Computed values

According to PBE, Tl2BiSbTe4 [C2/m] has a shortest distance from Sb to its first shell of neighbours of 3.111 Å and a longest distance from Sb to its first shell of neighbours of 3.116 Å.

At the PBEsol level, CsCl-type nickel monoaluminide shows a lattice constant a of 2.862 Å, a density of 6.066 g/cm³ and a mean distance to the nearest neighbour of 2.479 Å. Experiment gives NiAl (Pm-3m) a = 2.88 Å and a density of 5.9 g/cm³ (B2, approximate).

At the HSEsol level, Sn2GeSi5 [Cmm2] shows a calculated smallest direct gap of 0.655 eV.

According to vdW-DF-cx, PbGe2Te3 [Immm] has a volume of 29.4 Å³/atom.

At the PBEsol level, Pb6Se5Te [P-6m2] shows a density of 6.795 g/cm³, a mean distance to the nearest neighbour of 3.003 Å, a lattice constant a of 5.213 Å, a lattice constant c of 18.33 Å and a mean distance from the Pb site to its 4 nearest neighbours of 3.014 Å.

According to TPSS, Pb2Cd2SnS5 [R3m] has a calculated smallest direct gap of 0.596 eV.

At the PBEsol level, ScInSe3 [I-4m2] (-3% (001) biaxial strain) shows an energy relative to the unstrained cell of 17.64 meV/atom and a mean in-plane stress, positive in tension of -3.922 GPa.

According to RPBE, hafnium titanate [I-4m2] (+2% uniaxial deformation along [001]) has an energy relative to the unstrained cell of 1.901 meV/atom and a uniaxial stress, positive in tension of 2.387 GPa.

At the HSE06@PBE level, diberyllium carbide [Fm-3m] (-1.5% uniaxial deformation along [111]) shows a calculated band gap of 1.89 eV.

According to vdW-DF-C09, Zn2GaAl3O8 [Cm] (-3% uniaxial strain along [001], other dimensions held) has a mean electron effective mass of 0.30 m_e.

According to GW (G0W0@PBE), perovskite-type RbNbO3 [Amm2] (+2% biaxial strain in the (001) plane) has a calculated band gap of 3.52 eV.

According to PBE+D4, rhombohedral arsenic (-1.2% uniaxial deformation along [1-100]) has an energy relative to the unstrained cell of 0.988 meV/atom and a uniaxial stress, positive in tension of -1.189 GPa.

According to PBE+U, Eu2Sc2O5 [Ima2] has a largest spin moment on one atom of 6.720 μB.

According to rev-vdW-DF2, NiCu5 [R-3m] (remark: doubtful: it includes the strain energy of another functional's geometry) has a formation energy of 0.42 eV/atom.

At the GW (G0W0@PBE) level, hexagonal lanthanum(III) chloride (+3.6% (0001) biaxial strain) shows a calculated smallest direct gap of 6.921 eV. As measured, unstrained LaCl3 (P63/m) has an optical gap of 6.53 eV (10 K, luminescence excitation spectrum).

At the PBEsol level, MoWO5 [Amm2] shows a density of 6.522 g/cm³, a mean distance to the nearest neighbour of 1.897 Å, a lattice constant a of 3.783 Å, a lattice constant b of 3.738 Å, a lattice constant c of 12.95 Å and a mean distance from the Mo site to its 6 nearest neighbours of 1.965 Å.

According to LDA, CaSeS [Cc] (remark: doubtful) has a mean electron effective mass of 0.17 m_e.

At the r2SCAN level, IrMoO5 [Amm2] (+4.5% biaxial strain in the (001) plane) shows a calculated band gap of 0.00 eV.

According to PBE, Ba3ZrHf2O9 [P-3m1] has a mean electron effective mass of 0.46 m_e.

According to PBE+D3(BJ), BiAlS3 [R3c] has a volume of 21.0 Å³/atom.

According to PBE, TaFeGe [Pnma] has a volume of 14.2 Å³/atom.

At the AM05 level, pyrite-type palladium disulfide [Pa-3] shows a calculated band gap of 0.00 eV. Experiment gives PdS2 (Pbca) a band gap of 0.7 eV.

At the HSEsol level, Pt4SSeTe6 [Pm] shows a calculated band gap of 0.00 eV.

According to PBEsol, CdZnTe2 [P3m1] has a lowest optical phonon at the zone centre (negative if imaginary) of 30.87 cm⁻¹.